- ordered In0.5GaAl0.5NAs [No. 6]: r2SCAN (remark: without LO-TO splitting) maximum zone-center phonon frequency (no LO-TO splitting) 524 cm⁻¹
- Nb3Au2 [No. 139], biaxially strained by +1.2% in the (001) plane: MACE-MPA-0 (machine-learned potential) (remark: without LO-TO splitting) maximum zone-center phonon frequency (no LO-TO splitting) 187 cm⁻¹
- Mg2HfO4 [C2/m]: PET-OMAD-S (machine-learned potential) (remark: without LO-TO splitting) maximum zone-center phonon frequency (no LO-TO splitting) 713 cm⁻¹
- Ta6Cd3Ag [No. 38]: PET-OMAD-S (machine-learned potential) (remark: without LO-TO splitting) maximum zone-center phonon frequency (no LO-TO splitting) 195 cm⁻¹
- Rb3BAs2 [No. 15], P = 4.5 GPa: PBEsol (remark: without LO-TO splitting) maximum zone-center phonon frequency (no LO-TO splitting) 1034 cm⁻¹
- NbMo3 [No. 225]: HSE06 (remark: without LO-TO splitting) maximum zone-center phonon frequency (no LO-TO splitting) 261 cm⁻¹
- Pd7Ag [No. 225]: MACE-MPA-0 (machine-learned potential) (remark: without LO-TO splitting) maximum zone-center phonon frequency (no LO-TO splitting) 198 cm⁻¹
- Ni8N [No. 225]: MACE-MPA-0 (machine-learned potential) (remark: without LO-TO splitting) maximum zone-center phonon frequency (no LO-TO splitting) 574 cm⁻¹
- SO2 [No. 26]: PET-MAD-S 1.6+D3(BJ) (machine-learned potential) (remark: without LO-TO splitting) maximum zone-center phonon frequency (no LO-TO splitting) 1228 cm⁻¹ [experiment: SO2 (Aea2): highest zone-centre phonon 1322 cm⁻¹ (infrared absorption)]
- Y4FeRuNi2 [No. 139]: r2SCAN (remark: without LO-TO splitting) maximum zone-center phonon frequency (no LO-TO splitting) 218 cm⁻¹
- PtCuAl2 [No. 187]: r2SCAN (remark: without LO-TO splitting) maximum zone-center phonon frequency (no LO-TO splitting) 346 cm⁻¹
- rhombohedral Bi, +3% strain along the [1-100] axis, no transverse cell relaxation: r2SCAN (remark: without LO-TO splitting) maximum zone-center phonon frequency (no LO-TO splitting) 111 cm⁻¹ [experiment: unstrained Bi (rhombohedral (A7), R-3m): highest zone-centre phonon 98 cm⁻¹ (Raman)]
- Ba2PdCu [R3m]: SevenNet-0 (machine-learned potential) (remark: without LO-TO splitting) maximum zone-center phonon frequency (no LO-TO splitting) 115 cm⁻¹
- Rh2CdIn [P4/mmm]: r2SCAN (remark: without LO-TO splitting) maximum zone-center phonon frequency (no LO-TO splitting) 192 cm⁻¹
- ordered Sc3Al0.5Ga0.5Si2 [No. 12], biaxially strained by +0.8% in the (001) plane: r2SCAN (remark: without LO-TO splitting) maximum zone-center phonon frequency (no LO-TO splitting) 384 cm⁻¹
- Mg2TiSe4 [No. 227], P = 1.5 GPa: PBEsol+U (remark: without LO-TO splitting) maximum zone-center phonon frequency (no LO-TO splitting) 328 cm⁻¹